According to r²SCAN with HSE06 band edges, Co_Sc in 2H-copper scandium oxide (in the growth that favours it most) has a formation energy with Fermi level in mid gap of 0.22 eV.
According to r²SCAN, Va_B^0 in V5Ge3B [P63/mcm] (B-rich) has a defect formation energy of 1.04 eV.
According to HSE, the (001) facet of Ge7Si25 [P1] (GeSi3-terminated, with GeSi3 and 4 Si beneath, from the bulk band edges) has an electron affinity of 4.10 eV.
According to HSE, the (010) facet of Ag2SO3 (silver sulphite) [P21/c] (Ag-terminated, with Ag and O beneath, from the bulk band edges) has an electron affinity of 2.24 eV.
At the r²SCAN level, the (011) facet of Al2(B3O7)(OH) [Pnma] (Al-terminated, with H beneath, from the bulk band edges) shows an electron affinity of 2.55 eV.
At the HSE level, the (001) facet of orthorhombic barium disilicide (Ba-terminated, with 2 Si beneath, from the bulk band edges) shows an electron affinity of 1.95 eV. Measurements on BaSi2 (Pnma) find an electron affinity of 3.2 eV (film).
According to HSE, GdHCl2 [P63/mmc] has a theoretical layer band gap of 5.65 eV.
At the r²SCAN with HSE06 band edges level, interstitial Cr in ZrO2 [P42/nmc] (remark: further charges may be stable) shows a unpaired electrons (charge +6) of 0.00, a unpaired electrons (charge +5) of 3, a unpaired electrons (charge +4) of 2, a unpaired electrons (charge +3) of 3, a unpaired electrons (charge +1) of 1 and a unpaired electrons (charge 0) of 0.00.
At the r²SCAN+rVV10 level, PuSnOSe2 [P4/nmm] shows a site moments (Pu) of 4.10 μB and a site moments (O) of -0.05 μB.
At the r²SCAN+rVV10 level, the (001) facet of β-cesium tin triiodide (terminated by a half-occupied layer of SnI2, with CsI beneath) shows a theoretical gap at face of 0.48 eV.
According to r²SCAN, the (0001) facet of Mn3C2 [R-3c] (C-terminated, with 3 Mn beneath) has a moment within spheres of topmost atoms (Mn) of 2.45 μB.
At the r²SCAN with HSE06 band edges level, Co_Al in Al2CS [I-42d] shows an emission width at 300 K (hole capture at charge -1) of 0.36 eV.
At the r²SCAN level, the (001) facet of Sc2RuSi2 [C2/m] (Sc-terminated, with Si beneath) shows a work function of 3.74 eV.
According to r²SCAN, the (100) facet of Ca3Ga2Ge4O14 (calcium gallogermanate) [C2] (O-terminated, with Ca beneath) has a filled surface states above valence top of 0.85 eV and a tensile surface stress averaged over directions of 0.1 N/m.
According to r²SCAN, the (110) surface of InGa2AlO6 [C2/c] (ending in O over In) has a surface energy of 1.14 J/m2.
According to r²SCAN with HSE06 band edges, v_O in CaMgSi2O6 (calcium magnesium metasilicate) [C2/c] (site 8f at 0.13 0.1 0.69) (remark: further charges may be stable) has a transition level above valence band (+2/0) of 3.68 eV and a transition level below conduction band (+2/0) of 2.83 eV.